First-principles data

Within MACE-MPA-0 (machine-learned potential), magnesium metasilicate (MgSiO₃) (Cm) (remark: without LO-TO splitting) is found to have a highest zone-center phonon of 985 cm⁻¹. In experiments on MgSiO3 (R-3), the highest zone-centre phonon is 802 cm⁻¹ (powder, 293 K, Raman spectroscopy).
lanthanum lutetium oxide (LaLuO₃) (C2/m) was studied in MACE-MPA-0+D3(BJ) (machine-learned potential) (remark: without LO-TO splitting), where its highest zone-center phonon equals 556 cm⁻¹.